Formula, Space group, System, experiment, Theory, Atomic volume [A^3/atom]
intermetallic Ti3WNi2Al6, P2/m, -, -, PBE, 14.8
ordered W0.5Mo0.5S2, P-6m2, -, -, PBE+D3(BJ), 17.3
W2MoCrC4, Pmm2, -, -, PBEsol, 9.8
intermetallic Ni3Cu3In2, R-3m, -, -, PBE, 13.7
ordered PbS0.5Te0.5, C2/m, +1.5% axial strain in the [001] direction, -, PET-OMat-S (machine-learned potential), 31.3
Pb5STe4, I4/mmm, at 1.5 GPa, -, GFN1-xTB (tight binding), 28.3
tungsten rhodium carbide W2Rh2C, R-3m, (0001)-plane biaxial strain: -0.75%, -, PET-OMAD-S (machine-learned potential), 12.7
2H-WSe2, -, at p = 2 GPa, WSe2 (P63/mmc) at ambient pressure: volume = 20.15 Å³/atom (diffraction), GFN1-xTB (tight binding), 18.2